First-principles data

[r2SCAN meta-GGA] Cs3Au2Br (space group Immm), at 3 GPa: volume = 38.9 Å³/atom
[HSE06 hybrid DFT] Ga (space group Cmcm), at 12 GPa (remark: doubtful: it relaxed to a cell whose proportions differ from the given one's by over 8%): density of states within about 0.2 eV of the Fermi level = 0.283 states/eV per atom, mean Fermi velocity = 18.15 10⁵ m/s
[DFT (PBEsol)] Ga3InNAs3 (space group Pmm2) (remark: without LO-TO splitting): highest zone-center phonon = 403 cm-1
[DFT (PBEsol)] Ca3Ag2Zn (space group P2/m): density of states within about 0.4 eV of the Fermi level = 0.697 states/eV per atom
[DFT (PBEsol)] VNbN2 (space group Pmm2): calculated band gap = 0.00 eV
[r2SCAN meta-GGA] YGa2AlN4 (space group Pmm2): formation energy = -1.03 eV/atom
[DFT-LDA] CdPtAl5 (space group P4/mmm): formation energy = -0.26 eV/atom
[SG4] RbCuC2 (space group P4/mmm): formation energy = 0.43 eV/atom
[r2SCAN meta-GGA] ZrRh2Pd (space group P4/mmm): resistivity at 300 K = 15.0 μΩ cm
[rev-vdW-DF2] ZrSnPtS6 (space group P3m1), +0.75% shear strain between [11-20] and [1-100]: calculated band gap = 0.42 eV
[DFT-LDA] TiPt6Pd (space group P4/mmm): volume = 14.6 Å³/atom
[r2SCAN+SOC] BaRu2O6 (space group P-31m): calculated band gap = 0.00 eV
[DFT (PBEsol)] Pb2H2O2ClBr (space group P3m1): calculated band gap = 2.89 eV
[HSE06 hybrid DFT] MgScZn4 (space group Pmmm): volume = 17.4 Å³/atom
[AM05] chalcopyrite AgAlS2 (space group I-42d): volume = 20.8 Å³/atom [measured: volume 20.80 Å³/atom (diffraction)]
[r2SCAN meta-GGA] Ti2Sn2Te3SSe4 (space group P1): formation energy = -0.58 eV/atom
[r2SCAN meta-GGA] Ni5Ge (space group Cmmm): magnetic moment = 0.35 μB/atom
[DFT (PBEsol)] Al3NP2 (space group P6_3mc): elastic constant C44 = 39.54 GPa, Poisson's ratio (Hill average) = 0.304, Vickers hardness (empirical estimate) = 6.997 GPa, longitudinal speed of sound in a polycrystal = 7.975 km/s, transverse speed of sound in a polycrystal = 4.234 km/s, elastic Debye temperature = 550.0 K
[r2SCAN meta-GGA] CdNb2O6 (space group C2/m) (remark: without LO-TO splitting): highest zone-center phonon = 851 cm-1
[r2SCAN meta-GGA] La6Cu2SiGeSe14 (space group P3): electron effective mass = 1.05 m_e
[DFT (PBEsol)] α-AgGaO2 (space group R-3m), at 2.5 GPa: volume = 11.8 Å³/atom [measured: AgGaO2 (Pna21) at ambient pressure: volume 13.59 Å³/atom (293 K, diffraction)]
[vdW-DF-cx] ordered BeSn0.5Si0.5As2 (space group I-4), -1.6% biaxial strain in the (110) plane: volume = 20.2 Å³/atom
[MACE-MPA-0 (machine-learned potential)] ordered CsK0.25Rb0.75Te (space group P-43m): volume = 54.9 Å³/atom
[optB88-vdW] LuIr3B2 (space group P6/mmm): formation energy = -0.63 eV/atom
[DFT (PBEsol)] CsNbO3 (space group R3m): highest zone-centre vibration of the computed cell = 826.3 cm⁻¹
[r2SCAN meta-GGA] Hf2V3Co (space group R-3m), -1% uniaxial strain along [11-20]: volume = 15.4 Å³/atom
[HSE06+D3(BJ)] NbSn3S8 (space group P-3m1), at 2 GPa: volume = 20.3 Å³/atom
[DFT (PBEsol)] ordered AlP0.5As0.5 (space group P-4m2), at 8 GPa: calculated smallest direct gap = 1.163 eV
[mBEEF] CsZn4BiAs2 (space group P4/mmm), at 1 GPa: calculated band gap = 0.00 eV
[DFT (PBEsol)] BiYF6 (space group Fm-3m): formation energy = -3.23 eV/atom
[r2SCAN meta-GGA] Ni2Ga (space group I4/mcm), at 8 GPa: density of states within about 0.2 eV of the Fermi level = 0.659 states/eV per atom
[DFT-LDA] MgPbSSe (space group R3m): calculated smallest direct gap = 1.005 eV